Calculated properties

ZnGeAs₂ [R3m] by GGA-PBE => formation enthalpy -0.11 eV/atom [measured: ZnGeAs2 (I-42d): formation enthalpy -73.2 kJ/mol]
Ta₃Sb₂ [R-3m], using the V₃Sb₂ cell parameters by GGA-PBE => density of states within about 0.2 eV of the Fermi energy 0.597 states/eV per atom
In₂AlP₂As [I-4m2] by r²SCAN => calculated Eg (direct) 1.419 eV
rock salt RbH, ε_biax = +0.75% in the (001) plane by HSE06@PBE => calculated band gap 3.83 eV [measured: unstrained RbH (Fm-3m): band gap 4.91 eV (powder, optical transmission)]
TlCu3O2 [R-3m] by SevenNet-l3i5 (machine-learned potential) => elastic constant C44 4.95 GPa, polycrystalline Poisson's ratio ν (Hill average) 0.429, polycrystalline longitudinal elastic wave velocity vl 2.966 km s⁻¹, polycrystalline transverse sound velocity 1.045 km s⁻¹, θD from the mean sound velocity 138.9 K
Sc3LaN [Pm-3m] by revTPSS => density of states within about 0.2 eV of the Fermi energy 1.172 states/eV per atom
CdHgZn2S4 [P3m1] by Stillinger-Weber (force field) => cell volume per atom 22.2 Å3/atom
Ba2FeTaO6 [P4/mmm] by r²SCAN => density of states within about 0.2 eV of the Fermi energy 0.142 states/eV per atom, DOS spin polarization near EF -67.37 %, maximum site-projected spin moment 3.963 μB
BaSb₂O₆ [P-31m], ε_biax = +2.4% in the (0001) plane by r²SCAN => cell volume per atom 16.2 Å3/atom [measured: unstrained BaSb2O6 (P-31m): volume 15.59 Å³/atom (294 K, diffraction)]
matlockite-type LaOCl by r²SCAN => CBM effective mass 0.80 mₑ
HfTa3NbC5 [Imm2], -0.75% biaxial strain in the (001) plane by GGA-PBE => cell volume per atom 11.3 Å3/atom
Zn₃SSe₂ [P3m1] by GGA-PBEsol => static dielectric constant ε0 9.9